Q: What does HSE06+D3(BJ) give for In2Ga6Se7S (P3m1, #156)?
A: The calculated maximum bandgap in the neighbourhood of the Fermi energy is 1.593 eV and the calculated HOMO-LUMO energy gap ΔE_HL is 1.593 eV.

Q: What does MS-B86bl give for HMnOCl (Cmc21, #36)?
A: The calculated maximum bandgap in the neighbourhood of the Fermi energy is 2.988 eV and the calculated HOMO-LUMO energy gap ΔE_HL is 2.988 eV.

Q: What does LDA give for O-site Se (site 1 of 2) in ramsdellite TiO2 (1/16 substitution)?
A: The calculated maximum bandgap in the neighbourhood of the Fermi energy is 1.307 eV and the calculated HOMO-LUMO energy gap ΔE_HL is 1.307 eV.
As measured, undoped TiO2 (phase not stated) has a band gap of 3.0 eV (bulk).

Q: What does HSE06 give for a neutral N vacancy in CdHgC4N4S4 (P1) (28-atom cell)?
A: The calculated maximum bandgap in the neighbourhood of the Fermi energy is 1.442 eV, the calculated HOMO-LUMO energy gap ΔE_HL is 1.278 eV, the total spin magnetic moment of the cell is 1 Bohr magnetons and the largest on-site spin moment is 0.290 Bohr magnetons.
As measured, undoped CdHgC4N4S4 (I-4) has a band gap of 3.27 eV.

Q: What does HSE06 give for a neutral Sc-site vacancy in ScSeS (C2/m, #12) (supercell of 36 atoms)?
A: The calculated maximum bandgap in the neighbourhood of the Fermi energy is 0.629 eV.

Q: What does r²SCAN give for S-site Br (site 2 of 3) in BeZn5S3Se3 (Cm, #8) (1/9 substitution)?
A: The calculated maximum bandgap in the neighbourhood of the Fermi energy is 2.245 eV and the calculated HOMO-LUMO energy gap ΔE_HL is 0.000 eV.

Task: estimate the PBEsol+D3(BJ) result for a neutral Se-site vacancy (site 2 of 7) in MgZn6Se7 (R3m, #160) (supercell of 42 atoms).
Answer: calculated maximum bandgap in the neighbourhood of the Fermi energy 1.300 eV and calculated HOMO-LUMO energy gap ΔE_HL 1.300 eV

Q: What does DD-PBE0 give for a neutral F-site vacancy (site 1 of 2) in Li2PtF6 (P42/mnm, #136) (supercell of 36 atoms)?
A: The calculated maximum bandgap in the neighbourhood of the Fermi energy is 5.782 eV, the calculated HOMO-LUMO energy gap ΔE_HL is 5.782 eV, the total spin magnetic moment of the cell is 1 Bohr magnetons and the largest on-site spin moment is 0.556 Bohr magnetons.

Q: What does TASK give for a neutral Al-site vacancy (site 1 of 5) in InAl5Sb6 (P3m1, #156) (supercell of 48 atoms)?
A: The calculated maximum bandgap in the neighbourhood of the Fermi energy is 1.439 eV and the calculated HOMO-LUMO energy gap ΔE_HL is 0.000 eV.

Task: estimate the HSE06 result for Pd-site Pt in Mg2PdO4 (Cmmm, #65) (1/4 substitution).
Answer: calculated maximum bandgap in the neighbourhood of the Fermi energy 3.253 eV and calculated HOMO-LUMO energy gap ΔE_HL 3.253 eV

Q: What does DD-RSH-CAM give for K3LaF6 (C2/m, #12)?
A: The calculated maximum bandgap in the neighbourhood of the Fermi energy is 12.41 eV and the calculated HOMO-LUMO energy gap ΔE_HL is 12.41 eV.

Task: estimate the r²SCAN+D4 result for a neutral Ga-site vacancy in GaAl2As3 (Cmc21, #36) (supercell of 72 atoms) (remark: doubtful: the moment doesn't fit the electron count, so bands are partly filled on this k-mesh).
Answer: calculated maximum bandgap in the neighbourhood of the Fermi energy 1.254 eV and calculated HOMO-LUMO energy gap ΔE_HL 0.000 eV

Q: What does HSE06 give for a neutral Mg-on-Cd antisite defect in ordered Mg0.5Cd0.5Te (Pmn21, #31) (supercell of 32 atoms)?
A: The calculated maximum bandgap in the neighbourhood of the Fermi energy is 2.395 eV and the calculated HOMO-LUMO energy gap ΔE_HL is 2.395 eV.

Q: What does PBEsol give for B-site Al (site 2 of 2) in HgB4O7 (Pmn21, #31) (1/16 substitution) (remark: doubtful: the cell isn't fully relaxed)?
A: The calculated maximum bandgap in the neighbourhood of the Fermi energy is 3.429 eV and the calculated HOMO-LUMO energy gap ΔE_HL is 1.879 eV.

Q: What does r²SCAN give for In3AlP2As2 (P3m1, #156)?
A: The calculated maximum bandgap in the neighbourhood of the Fermi energy is 0.859 eV and the calculated HOMO-LUMO energy gap ΔE_HL is 0.859 eV.

Q: What does SCAN0 give for a neutral Al-site vacancy in Sr2AlO3H (I4mm, #107) (supercell of 35 atoms)?
A: The calculated maximum bandgap in the neighbourhood of the Fermi energy is 3.309 eV, the calculated HOMO-LUMO energy gap ΔE_HL is 2.323 eV, the total spin magnetic moment of the cell is 3 Bohr magnetons and the largest on-site spin moment is 0.741 Bohr magnetons.

Q: What does PBEsol give for Br-site Se (site 1 of 2) in ordered LiBr0.5I0.5 (Cm, #8) (1/12 substitution)?
A: The calculated maximum bandgap in the neighbourhood of the Fermi energy is 3.452 eV and the calculated HOMO-LUMO energy gap ΔE_HL is 0.371 eV.

Task: estimate the HSE06 result for B-Ta2O5 (C2/c, #15).
Answer: calculated maximum bandgap in the neighbourhood of the Fermi energy 4.670 eV and calculated HOMO-LUMO energy gap ΔE_HL 4.670 eV
When Ta2O5 (phase not stated) is measured, the band gap is 4.2 eV (300 K).

Task: estimate the r²SCAN result for Ge substituting for Al in Ga3AlP4 (I212121) (1 in 4).
Answer: calculated maximum bandgap in the neighbourhood of the Fermi energy 1.362 eV and calculated HOMO-LUMO energy gap ΔE_HL 0.000 eV

Task: estimate the optB88-vdW result for As-site Se (site 1 of 4) in ordered Ga0.75Al0.25As (Cm, #8) (doped with 6.25% selenium).
Answer: calculated maximum bandgap in the neighbourhood of the Fermi energy 0.481 eV and calculated HOMO-LUMO energy gap ΔE_HL 0.000 eV
Experimentally, Ga0.75Al0.25As (alloy, F-43m) has a band gap of 1.81 eV (film, 300 K, direct, reflectivity).

Q: What does DD-RSH-CAM give for Cd substituting for Zn in ZnReF6 (R-3) (1 in 4)?
A: The calculated maximum bandgap in the neighbourhood of the Fermi energy is 7.401 eV, the calculated HOMO-LUMO energy gap ΔE_HL is 7.401 eV, the total spin magnetic moment of the cell is 12 Bohr magnetons and the largest on-site spin moment is 1.916 Bohr magnetons.

Task: estimate the r²SCAN result for N substituting for O (site 4 of 4) in BaSr2Ti3O9 (P4/mmm) (11.1% N) (remark: doubtful: the cell's symmetry or starting geometry may have kept it from a lower structure).
Answer: calculated maximum bandgap in the neighbourhood of the Fermi energy 0.678 eV and calculated HOMO-LUMO energy gap ΔE_HL 0.000 eV

Q: What does DSH give for Ge-site Ni in Bi2Ge3O9 (P63/m, #176) (1/6 substitution) (remark: doubtful)?
A: The calculated maximum bandgap in the neighbourhood of the Fermi energy is 3.287 eV.

Task: estimate the RS-DDH result for O-site Se (site 7 of 9) in La4LuScO9 (Cm, #8) (1/18 substitution).
Answer: calculated maximum bandgap in the neighbourhood of the Fermi energy 4.748 eV and calculated HOMO-LUMO energy gap ΔE_HL 4.748 eV